Within PBE+D3(BJ), a substitutional aluminum impurity at the zirconium site in hafnium zirconium sulfide (HfZrS4) (P-3m1, #164) (1 of 4 replaced) is found to have an a of 3.597 Å, a unit-cell parameter c of 11.34 Å, an average distance from the dopant site to its 6 nearest neighbors of 2.446 Å and a volume change per atom of -2.363 %. Within PET-OMat-S (machine-learned potential), cadmium tin antimonide (CdSnSb2) (R3m, #160) is found to have an atomic volume of 36.5 A^3/atom. Within PBE, gold at a substitutional site in hcp Cd (1 of 36 replaced) (remark: doubtful: it includes the strain energy of another functional's geometry) is found to have a substitution energy E_sub of -0.36 eV. Within r²SCAN, A15 Nb3Pb (Pm-3n) is found to have an atomic volume of 19.1 A^3/atom. When it is measured, the volume is 18.96 Å³/atom (diffraction). Within PET-MAD-S 1.6 (machine-learned potential), HfZr2CN2 (Imm2, #44) is found to have a Voigt–Reuss–Hill shear modulus of 153.6 GPa and a polycrystalline Young's modulus (Hill) of 369.8 GPa. the Ca2NI(11-20) surface (R-3m, #166) (d_slab = 5.6 Å) was studied in RPBE (remark: doubtful: it includes the strain energy of another functional's geometry), where its surface energy per unit area equals 0.47 J m-2. the ilmenite-type NaNbO3(10-11) surface (d_slab = 4.5 Å) was studied in MACE-MPA-0 (machine-learned potential), where its surface energy per unit area equals 0.61 J m-2. LaLuO3 (P21/m) was studied in r²SCAN (remark: doubtful: it includes the strain energy of another functional's geometry), where its ΔEf equals -3.76 eV atom⁻¹.